DFT results

In5N2P2As (I-4m2) was studied in DFT (PBEsol), where its volume equals 21.5 Å^3/atom.

B₄FeNi₃ (No. 8) (under +2.25% shear between [010] and [001]) was studied in DFT (PBE), where its density of electronic states g(E) within roughly 0.2 eV on either side of the Fermi level equals 0.371 states/eV per atom, its spin polarisation near the Fermi level equals 13.62 % and its maximum atom-resolved spin moment equals 0.718 μ_B.

Ga2S3 (R-3) was studied in r2SCAN meta-GGA (remark: without LO-TO splitting), where its ω_max(Γ) equals 354 cm^-1. Experimentally, Ga2S3 (Cc) has a highest zone-centre phonon of 407 cm⁻¹ (powder, Raman scattering).

Mg₅O₇Zn₂ (No. 12) (under biaxial strain of +3% in the (100) plane, other dimensions fixed) was studied in DFT (PBE), where its electron effective mass equals 0.27 mₑ.